First-principles data

Task: estimate the DFT-LDA result for La2RuMnO6 (Fm-3m).
Answer: density of states within about 0.2 eV of the Fermi level 0.292 states/eV per atom, spin polarisation near the Fermi level -17.82 %, shear modulus (Hill average) 47.80 GPa, Young's modulus (Hill average) 133.5 GPa, elastic constant C11 387.5 GPa and elastic constant C12 128.4 GPa

Q: What does r2SCAN meta-GGA give for MgCdZnSe3 (P3m1)?
A: The formation energy is -1.00 eV/atom.

Task: estimate the LAK result for WReS2Se2 (R3m).
Answer: density of states within about 0.2 eV of the Fermi level 0.475 states/eV per atom

Task: estimate the DFT-LDA result for caesium hexafluoroantimonate (R-3).
Answer: lowest optical phonon at the zone centre (negative if imaginary) 84.26 cm⁻¹, mean electronic relative permittivity 2.283, long-wavelength refractive index (mean over directions) 1.511 and birefringence (extraordinary less ordinary index) 0.012
Experimentally, it has a refractive index of 1.406 (powder, at 589 nm, along c, grain immersion in white light).